Within r²SCAN with the coupling to phonons, cubic nickel digermanide (#225) (spin-orbit: if heavy) is found to have a Sommerfeld coefficient γ (r2SCAN, SOC-corrected where applicable) of 3.39 mJ/(mol K²).
Within r²SCANh, trigonal AlIn2P3 (#156) is found to have a magnetic moment of 0.00 μB/atom.
orthorhombic BiTlPt2Ra6 (#26) was studied in r²SCAN+rVV10, where its formation energy per atom equals -0.67 eV/atom.
Within r²SCAN+rVV10, a (310) slab of orthorhombic Bi2AlCs2 (#62) is found to have a surface energy of 0.27 J m⁻².
orthorhombic V3Nb5Ba2O11N (#38) was studied in r²SCAN, where its bulk modulus B equals 199 GPa.
Within r²SCAN+rVV10, monoclinic ordered Hf0.5Zr0.5S3 (#6) is found to have a calculated band gap E_g of 1.41 eV.
Within r²SCAN, CoRu3Ga4 (Im-3m) is found to have a shear modulus G of 101 GPa and a Young modulus of 259 GPa.
A (221) slab of cubic Ir3Ni (#221) was studied in r²SCAN, where its surface energy equals 2.51 J m⁻².
Within anisotropic Eliashberg theory in r²SCAN, trigonal ScAsS (#156) (spin-orbit: if heavy) is found to have a superconducting transition temperature from anisotropic Eliashberg theory in r2SCAN, including any correction for spin-orbit coupling of 1.5 K.
A (101) slab of tetragonal Mg2YLa2 (#139) was studied in GGA-PBEsol, where its surface energy equals 0.97 J m⁻².
hexagonal Sn3Ac5O (#193) was studied in r²SCAN+rVV10, where its volume equals 32.4 A^3/atom.
Within r²SCAN, orthorhombic ordered Hf0.25Zr0.5Ti0.25Pt (#25) is found to have a shear modulus G of 58 GPa and a Young modulus of 158 GPa.
InGa2N3 (Imm2) was studied in r²SCAN+rVV10, where its magnetic moment equals 0.00 μB/atom.
Within r²SCAN, tetragonal Hf3GeO8 (#121) is found to have an electronic dielectric permittivity ε_el (r2SCAN meta-GGA) of 4.52.
orthorhombic cobalt dioxide (#60) was studied in r²SCAN, where its magnetic moment equals 0.33 μB/atom.
Within r²SCAN, monoclinic Ga6La4O15 (#8) (remark: without LO-TO splitting) is found to have a highest phonon wavenumber at q = 0 (without LO–TO splitting) of 761 cm⁻¹.
In experiments on Bi2NiMnO6 (monoclinic rock-salt ordered double perovskite, C2), the saturation moment per atom is 0.41 μB (ceramic, 5 K, SQUID magnetometry). Within r²SCAN+U, monoclinic bismuth nickel manganese oxide (#15) is found to have a largest local moment of 2.73 μB, a net magnetization of 0.50 T and a ferromagnetic stabilization energy relative to the lowest competing magnetic order of 13 meV per magnetic atom.
orthorhombic UKS3 (#62) was studied in r²SCAN, where its calculated E_P at the smallest direct gap equals 0.00 eV.
Within r²SCAN, a (10-11) slab of AlB2-type hafnium diboride (#191) is found to have a surface energy of 3.05 J m⁻².
Within r²SCAN, tetragonal Al4GaCuSe8 (#111) is found to have a calculated density of 4.34 g/cm^3, an energy relative to competing phases of 9 meV/atom and a crystal binding energy relative to isolated atoms of 3.83 eV/atom.
Within r²SCAN, cubic AlRhFeTi (#216) is found to have a calculated band gap E_g of 0.38 eV.
cubic Nb2CsO6 (#227) was studied in r²SCAN, where its calculated density equals 4.70 g/cm^3, its energy relative to competing phases equals 130 meV/atom, its crystal binding energy relative to isolated atoms equals 5.96 eV/atom and its D(E_F) equals 0.50 per eV per atom.
Pb2Rh2O7 (Fd-3m) was studied in r²SCAN, where its calculated density equals 9.24 g/cm^3, its energy relative to competing phases equals -86 meV/atom and its crystal binding energy relative to isolated atoms equals 4.39 eV/atom.
The (010) surface of CdSnAsP (I212121) was studied in r²SCAN+rVV10, where its surface energy equals 0.79 J m⁻².